{"compound": "ZrGa3", "space_group": "I4/mmm", "system": "(100) surface, 3.9 Å film", "method": "PBEsol", "mean nearest-neighbor separation [angstrom]": 2.644, "slab thickness between the outermost nuclei [angstrom]": 2.070, "min. internuclear distance [angstrom]": 2.601}
{"compound": "wurtzite silicon carbide", "system": "(10-10) surface, 5.3-Å-thick slab passivated with hydrogen", "method": "PBEsol", "E_vac − E_VBM [eV]": 5.0}
{"compound": "L12 Au3Cu", "system": "(111) surface, t_film = 11.5 Å", "method": "r2SCAN", "calculated band gap [eV]": 0.0, "observed": "bulk Au3Cu (ordered L1_2, Pm-3m): band gap = 0 eV (metallic, no gap)"}
{"compound": "LaYGeO5", "space_group": "Pc", "system": "neutral hydrogen at an interstitial site, 32-site supercell", "method": "r2SCAN", "maximum displacement of a host atom from its unrelaxed position [angstrom]": 0.851}
{"compound": "Al2InGa3Sb6", "space_group": "P31m", "method": "MACE-MPA-0 (machine-learned potential)", "bulk modulus B0 [GPa]": 49}
{"compound": "karrooite (magnesium dititanate)", "method": "SevenNet-l3i5+D3(BJ) (machine-learned potential)", "ΔEf [eV per atom]": -3.0, "observed": "formation enthalpy = -2509 kJ/mol (298 K, NIST-JANAF thermochemical tables)"}
{"compound": "ZrCoNiSi2", "space_group": "I-4m2", "method": "LDA", "average DOS within approximately ±0.2 eV of the Fermi level [states/eV per atom]": 0.738, "spin polarization near the Fermi level [%]": 9.50, "maximum spin magnetic moment on a single atom [Bohr magnetons]": 0.288}
{"compound": "cubic RbCdF3", "space_group": "Pm-3m", "method": "PBEsol", "lattice parameter a [angstrom]": 4.419, "observed": "a = 4.398 Å (cubic perovskite, x-ray diffraction)"}
{"compound": "ZrWC", "space_group": "P3m1", "system": "(11-20) surface, t_film = 4.7 Å", "method": "SevenNet-l3i5 (machine-learned potential)", "γ_surf [J m-2]": 2.9}
{"compound": "V5B2Si", "space_group": "Fmmm", "system": "Hf substituting for V (3-fold site), 1 in 20", "method": "optB88-vdW", "average DOS within approximately ±0.4 eV of the Fermi level [states/eV per atom]": 0.504}
{"compound": "rock-salt indium monotelluride", "system": "(001) surface, t_film = 12.6 Å", "method": "revPBE", "average DOS within approximately ±0.2 eV of the Fermi level [states/eV per atom]": 0.440}
{"compound": "TiPdZn2", "space_group": "P4/mmm", "system": "(110) surface, 4.2 Å film", "method": "PBE", "work function Φ [eV]": 4.4}
{"compound": "HfZrCO", "space_group": "R3m", "system": "F substituting for O, 1 in 7", "method": "PBEsol", "lattice parameter a [angstrom]": 3.253, "unit-cell edge length c [angstrom]": 16.08, "mean dopant-site bond length (CN = 6) [angstrom]": 2.450, "volume change per atom [%]": 1.017}
{"compound": "TaNb2N3", "space_group": "Amm2", "system": "(010) surface, t_film = 5.9 Å", "method": "MACE-MPA-0 (machine-learned potential)", "γ_surf [J m-2]": 2.5}
{"compound": "iron(II) sulfide", "space_group": "P4/nmm", "system": "sheet, thickness of 3 layers", "method": "LDA", "remark": "doubtful", "cleavage energy Ecl [J m-2]": 0.3}
{"compound": "WO2", "system": "(100) film, about 10 Å thick, with Se for the outermost O", "method": "PBEsol", "work function Φ [eV]": 4.1}
{"compound": "ScInN2", "space_group": "C2/m", "method": "PBEsol", "remark": "without LO-TO splitting", "top zone-centre optical mode [cm⁻¹]": 583}
{"compound": "Co4SiGe", "space_group": "P21/m", "method": "PBEsol", "lattice parameter a [angstrom]": 4.880, "length of lattice vector b [angstrom]": 3.713, "unit-cell edge length c [angstrom]": 7.063, "crystal density [g/cm³]": 8.731, "mean nearest-neighbor separation [angstrom]": 2.310, "β (conventional cell) [°]": 90.24}
{"compound": "In4TeSSe2", "space_group": "Cm", "method": "PBE+D3(BJ)", "remark": "doubtful: the gap is so narrow that the bands may be inverted", "reciprocal of the direction-averaged inverse hole effective mass [m₀]": 0.092}
{"compound": "zinc-blende indium antimonide", "space_group": "F-43m", "method": "PBEsol", "remark": "doubtful: the k-mesh, or the interpolation on it, may be too coarse", "Hill shear modulus [GPa]": 13.10, "isotropic Young's modulus in the Voigt–Reuss–Hill (VRH) scheme [GPa]": 35.64, "C11 [GPa]": 56.32, "C12 [GPa]": 35.73, "C44 [GPa]": 15.39, "Poisson's ratio (Hill)": 0.360, "observed": "shear modulus = 23 GPa (isotropic average), Young's modulus = 61.9 GPa (zincblende, isotropic polycrystal average), C11 = 66.08 GPa (zinc blende, 300 K), C12 = 36.5 GPa (300 K), C44 = 30 GPa (cubic, single crystal, 298 K, adiabatic), Poisson's ratio = 0.298 (isotropic average of measured elastic constants)"}
{"compound": "Ta6SnGe", "space_group": "Pm-3", "system": "neutral Ta-on-Sn antisite, 32-atom cell", "method": "PBEsol", "mean radial shift ⟨Δr⟩ of the defect's first neighbours (negative if inward) [angstrom]": -0.029, "maximum displacement of a host atom from its unrelaxed position [angstrom]": 0.029}
{"compound": "CoRuAl2", "space_group": "P4/mmm", "system": "(110) surface, t_film = 8.2 Å", "method": "SevenNet-0 (machine-learned potential)", "γ_surf [J m-2]": 2.3}
{"compound": "B2 iron rhodium", "space_group": "Pm-3m", "system": "(110) surface, t_film = 8.4 Å", "method": "PBEsol", "work function Φ [eV]": 5.0}
{"compound": "Ti3V2Si3", "space_group": "P63/mcm", "system": "neutral V vacancy, 32-atom cell", "method": "r2SCAN", "average DOS within approximately ±0.4 eV of the Fermi level [states/eV per atom]": 0.623}
{"compound": "awaruite (Ni3Fe)", "method": "BLYP", "average DOS within approximately ±0.2 eV of the Fermi level [states/eV per atom]": 0.742, "average Fermi velocity [10⁵ m/s]": 3.294, "spin polarization near the Fermi level [%]": -60.90, "maximum spin magnetic moment on a single atom [Bohr magnetons]": 2.827, "observed": "ordered moment = 2.97 μB (Cu3Au type (L1_2), for Fe, 298 K, neutron diffraction and magnetization)"}
{"compound": "sinoite (disilicon dinitride oxide)", "system": "(110) surface, t_film = 14.2 Å", "method": "PBE+D2", "calculated band gap [eV]": 3.7}
{"compound": "CdZn2S2Se", "space_group": "Imm2", "method": "PET-OMAD-S (machine-learned potential)", "ΔEf [eV per atom]": -0.7}
{"compound": "1T-SnSe2", "space_group": "P-3m1", "system": "sheet, 1 layer", "method": "HSEsol", "calculated band gap [eV]": 1.4, "observed": "bulk SnSe2 (P-3m1): band gap = 1.02 eV"}
{"compound": "ThTl3", "space_group": "Pm-3m", "system": "(111) surface, 5.5 Å film", "method": "r2SCAN", "average DOS within approximately ±0.2 eV of the Fermi level [states/eV per atom]": 0.992}
{"compound": "TeSe3O12", "space_group": "P-1", "method": "MACE-MPA-0+D3(BJ) (machine-learned potential)", "ΔEf [eV per atom]": -0.5}
{"compound": "rock-salt hafnium carbide", "space_group": "Fm-3m", "system": "(110) surface, t_film = 4.8 Å", "method": "PBE", "remark": "doubtful: it includes the strain energy of another functional's geometry", "γ_surf [J m-2]": 3.7, "observed": "HfC (phase not stated): mean surface energy = 2.13 J/m² (1723 K, multiphase equilibrium)"}
{"compound": "MgIn5", "space_group": "P-62m", "system": "neutral Mg-on-In antisite (next to 10 In and 2 Mg), 36-atom cell", "method": "PBE", "average DOS within approximately ±0.4 eV of the Fermi level [states/eV per atom]": 0.479}